Simulation summary

1. WC-type zirconium monotelluride: PBEsol (remark: without LO-TO splitting) maximum zone-center phonon frequency (no LO-TO splitting) 211 cm^-1
2. Ag3O2 (R-3m): LDA average DOS within approximately ±0.4 eV of the Fermi level 0.519 states/eV per atom
3. Cs5AuO2Te (P4/mmm): r2SCAN average volume per atom 39.0 Å³ per atom
4. Be2CuScTe4 (I-42m): r2SCAN reciprocal of the direction-averaged inverse hole effective mass 0.740 mₑ
5. ordered K1.5Rb0.5InSb (Pm), at the lattice parameters of K3RbAg2Sb2: LDA average DOS within approximately ±0.2 eV of the Fermi level 0.475 states/eV per atom
6. Sc6Sn2O (Fm-3m): HSE06 (remark: doubtful: it includes the strain energy of another functional's geometry) enthalpy of formation -1.05 eV atom⁻¹
7. Ca2Cu3Si (R-3m), at the lattice parameters of Ca2Ir3Si: r2SCAN average nearest-neighbor distance 2.657 Å, mean distance between the copper site and the 12 closest atoms 2.867 Å
8. HgInBr (F-43m): r2SCAN min. optical phonon freq. at Γ (imag. as negative) 46.19 cm^-1
9. Rb2VF4 (I4/mmm), -0.5% biaxial strain parallel to (001): WC net magnetization 0.00 μB/atom
10. Mg2PbGePAs3 (P1): r2SCAN+rVV10 enthalpy of formation -0.28 eV atom⁻¹
11. LuScNb2O8 (I-4m2): r2SCAN average volume per atom 13.5 Å³ per atom
12. La3Te2S (P-3m1): PET-OMat-S (machine-learned potential) K0 59 GPa
13. Mo3S3Se2Te (Cm): LDA average volume per atom 19.2 Å³ per atom
14. Cd2NF (I41/amd): MS0 average volume per atom 15.1 Å³ per atom
15. Al4N3P (Pm): PBEsol (remark: without LO-TO splitting) maximum zone-center phonon frequency (no LO-TO splitting) 710 cm^-1
16. ordered Si0.75Ge0.25O2 (P2): PBEsol average high-frequency dielectric constant 3.778, directionally averaged long-wavelength refractive index 1.944
17. Cs4Br2IClF4 (Amm2): PET-MAD-S 1.6 (machine-learned potential) enthalpy of formation -2.05 eV atom⁻¹
18. Hf4ZnGaC2 (P-6m2): SevenNet-0 (machine-learned potential) (remark: without LO-TO splitting) maximum zone-center phonon frequency (no LO-TO splitting) 520 cm^-1
19. CaYAgSe3 (Cmcm): PBEsol εs 20.6
20. CaRuNiSi2 (I-4m2): r2SCAN average volume per atom 15.9 Å³ per atom
21. La4Mg3Ga (R-3m), +3% uniaxial strain along [1-100], other dimensions held: r2SCAN calculated Eg 0.00 eV
22. Cu2AuIn (P4/mmm): r2SCAN K0 131 GPa
23. La2LuScO6 (P-6m2): PBEsol elastic stiffness coefficient c13 51.93 GPa, elastic stiffness coefficient c33 337.5 GPa, elastic stiffness coefficient c44 27.40 GPa, νH 0.348, longitudinal sound velocity vl (polycrystalline) 5.609 km s⁻¹, vt (polycrystal) 2.708 km s⁻¹
24. fluorosulfuryl azide (N3SO2F) (Cc), P = 0.5 GPa: r2SCAN+D3(BJ) (remark: doubtful: two programs disagree under rVV10) a 6.826 Å, b 13.19 Å, ΔV/V -3.852 % [experiment: N3SO2F (Cc): a = 7.002, b = 13.512, c = 5.017 Å (150 K, X-ray diffraction, on the paper's own axes)]
25. ScYN2 (Pmmn): rev-vdW-DF2 (remark: doubtful: the gap is so narrow that the bands may be crossed or inverted) calculated Eg 0.04 eV
26. Zn4InGaO7 (P63/mmc), +1.2% biaxial strain in the (0001) plane: r2SCAN average volume per atom 11.9 Å³ per atom
27. ZrIn6 (Fm-3m): rMS-RPBEl average DOS within approximately ±0.2 eV of the Fermi level 0.510 states/eV per atom
28. Sr2LaRuO6 (P-1): WC (remark: not the ground state) largest local magnetic moment (spin contribution) 1.908 μ_B
29. KCu3O2 (P-3m1): PBE0-1/3 calculated Eg 4.14 eV
30. Ti5Pt (Cmmm): rev-vdW-DF2 average DOS within approximately ±0.2 eV of the Fermi level 1.285 states/eV per atom
31. ordered In0.75Ga0.25Sb0.5As0.5 (P3m1): r2SCAN enthalpy of formation -0.25 eV atom⁻¹
32. CdGa4Bi4Te (R3m): PBEsol min. optical phonon freq. at Γ (imag. as negative) 21.14 cm^-1